Computed values

Compound	Space group	System	measured	Theory	Result
Mn-Ir compound Mn₃Ir	P6₃/mmc, hexagonal	-	Mn3Ir (L12 (AuCu3 type), Pm-3m): density 11070 kg/m³	PBE	lattice constant a 5.167 Å; lattice constant c 4.040 Å; density 12.69 g/cm³; mean distance to the nearest neighbour 2.459 Å; shortest distance from Ir to its first shell of neighbours 2.567 Å; longest distance from Ir to its first shell of neighbours 2.585 Å
GeSiC₂	P4̄m2, tetragonal	-1.5% biaxial strain in the (001) plane	-	GFN1-xTB (tight binding)	hole mass (harmonic mean over directions) 0.669 m_e; energy relative to the unstrained cell 5.462 meV/atom; mean in-plane stress, positive in tension -5.004 GPa
Li₄NbO₄ (lithium niobium oxide)	I4/m, tetragonal	+1.5% biaxial strain in the (001) plane	-	PET-OMAD-S (machine-learned potential)	volume 11 Å³/atom
WMoAl10	P312	-	-	MACE-MPA-0 (machine-learned potential)	formation energy -0.2 eV/atom
Na₂Ti₂Sb₂O	I4/mmm, tetragonal	+2.4% biaxial strain in the (001) plane	unstrained Na2Ti2Sb2O (I4/mmm): volume 20.40 Å³/atom (diffraction)	MACE-MPA-0 (machine-learned potential)	volume 21 Å³/atom
Sc5Y2N7	C2/m	-	-	PBEsol	mean distance from the Y site to its 6 nearest neighbours 2.346 Å
IrCoNi₂Si₄ (iridium cobalt nickel silicide)	Pm, monoclinic	-1.5% biaxial strain in the (001) plane	-	PBE	volume 13 Å³/atom
Co-Ag compound CoAg	P6̄m2, hexagonal	-2% biaxial strain in the (11-20) plane	-	MACE-MPA-0 (machine-learned potential)	volume 14 Å³/atom